{"compound": "monoclinic Ba4Mg2P3Cl3", "space_group": "C2/m", "method": "DFT (PBEsol)", "E_f [eV per atom]": -1.36}
{"compound": "Ag2LiScCl6", "space_group": "Fm-3m", "system": "at 6 GPa", "method": "DFT (PBEsol)", "hole effective mass m_h* harmonically averaged over directions [m0]": 1.114}
{"compound": "MoZrTaS6", "system": "2D form, keeping the MoZrTaSe6 lattice", "method": "LDA (VWN)", "density of states N(E) averaged over approximately E_F ± 0.2 eV [states/eV per atom]": 0.706, "largest local magnetic moment (spin contribution) [μ_B]": 0.788}
{"compound": "orthorhombic titanium monosilicide", "space_group": "Cmmm", "system": "ε_[001] = -2.4%, uniaxial", "method": "MACE-MPA-0 (machine-learned potential)", "lowest q = 0 optical phonon frequency ν_opt (minus sign if imaginary) [cm⁻¹]": 154.4}
{"compound": "AlB2-type titanium diboride", "space_group": "P6/mmm", "method": "DFT (PBEsol)", "density of states N(E) averaged over approximately E_F ± 0.2 eV [states/eV per atom]": 0.124, "G_Hill [GPa]": 270.6, "Young's modulus (Voigt–Reuss–Hill average) [GPa]": 605.2, "elastic stiffness constant C11 [GPa]": 676.3, "elastic stiffness constant C12 [GPa]": 68.84, "elastic stiffness constant C13 [GPa]": 107.3, "measured": "shear modulus = 259 GPa (hexagonal, average shear modulus), Young's modulus = 560 GPa (ceramic, >95% dense), C11 = 690 GPa (hexagonal, single crystal, 298 K), C12 = 48.98 GPa (single crystal, 300 K), C13 = 93 GPa (single crystal, dynamic resonance)"}
{"compound": "orthorhombic W4MoN5", "space_group": "Amm2", "system": "ε_[010] = +1%, uniaxial", "method": "DFT (PBE)", "unit cell dimension a [angstrom]": 2.892, "b [angstrom]": 2.900, "c-axis length [angstrom]": 24.80, "ρ [g/cm^3]": 14.39, "mean nearest-neighbour distance [angstrom]": 2.193, "smallest first-neighbour distance of molybdenum [angstrom]": 2.209}
{"compound": "orthorhombic V2Se3Te", "space_group": "Pmn2_1", "system": "keeping the Mo2Se3Te lattice", "method": "PBE+D3(BJ)", "mean nearest-neighbour distance [angstrom]": 2.510, "mean bond length between the V site and its 6 nearest neighbours [angstrom]": 2.535}
{"compound": "monoclinic MnVAs2Br2", "space_group": "Pm", "method": "DFT (LDA)", "remark": "doubtful", "E_f [eV per atom]": -0.39}
{"compound": "monoclinic Mg2SnGeO6", "space_group": "Cm", "system": "under biaxial strain of -1% in the (100) plane", "method": "DFT (PBEsol)", "strain energy per atom [meV atom⁻¹]": 1.638, "mean in-plane stress (negative in compression) [GPa]": -2.015}
{"compound": "cubic Ga4SbAs3", "space_group": "P-43m", "method": "PBEsol0", "calculated bandgap [eV]": 1.35, "measured": "GaAs0.75Sb0.25 (alloy, F-43m): band gap = 1.08 eV (film, 300 K, photoemission)"}
{"compound": "cubic PTO", "system": "Pmmm prior to relaxation", "method": "LDA (VWN)", "remark": "doubtful: it includes the strain energy of another functional's geometry", "total energy with respect to the I4/m structure [meV atom⁻¹]": -15.34}
{"compound": "orthorhombic aluminum niobate", "space_group": "Cmmm", "system": "ε_[001] = +3%, uniaxial", "method": "DFT (r2SCAN)", "strain energy per atom [meV atom⁻¹]": 10.87, "uniaxial stress (+ tensile, − compressive) [GPa]": 11.09}